First-principles data

IrO6Ru2 (space group No. 164), -1.6% biaxial strain in the (0001) plane / HSEsol+SOC / calculated band gap 0.00 eV
Cr2HfV5 (space group No. 139) / HSE06 hybrid DFT / calculated band gap 0.00 eV
Al3RuTa2 (space group No. 194) / HSEsol / calculated band gap 0.00 eV
Al2InN4Y (space group No. 156) / GW (G0W0 from PBEsol) / calculated band gap 2.25 eV
UAl3 (space group Pm-3m) / HSEsol (remark: not the ground state) / calculated band gap 0.00 eV; vs lab value: band gap = 0 eV (a metal, no gap)
CuP2Zr (space group No. 129), at 6 GPa / MN12-SX / calculated band gap 0.00 eV
Br2Cl4K2Mn (space group No. 139), +1.2% uniaxial strain along [001] / GW (G0W0 from r2SCAN) / calculated band gap 2.77 eV
MnNiO7V2 (space group No. 5), -4.5% uniaxial strain along [001] / DFT (PBEsol) (remark: not the ground state) / calculated band gap 0.00 eV
sodium octafluorotantalate (Na3TaF8) (space group No. 15), at 4 GPa / DFT (PBEsol) / calculated band gap 5.21 eV
M'-yttrium orthotantalate (space group No. 13), +2.4% shear strain between [010] and [001] / DD-r2SCANH / calculated band gap 6.67 eV; vs lab value: unstrained YTaO4 (P2/c): band gap = 5.1 eV (powder, absorption edge and luminescence excitation)
Cu4Pd5 (space group No. 139), +2% biaxial strain in the (100) plane / AM05 / calculated band gap 0.00 eV
neptunium monosulfide (NpS) (space group No. 221) / HSE06 hybrid DFT / calculated band gap 0.00 eV
CoCuNb2 (space group No. 139), -1.5% uniaxial strain along [110] / HSE06 hybrid DFT / calculated band gap 0.00 eV
Br6Na2Pd (space group No. 148) / HSE06+D3(BJ) / calculated band gap 1.73 eV
N2TeZr2 (space group No. 71) / HSE12 / calculated band gap 1.35 eV
Ba2LaO6Ru (space group No. 148), +1% uniaxial strain along [0001] / r2SCAN meta-GGA / calculated band gap 1.00 eV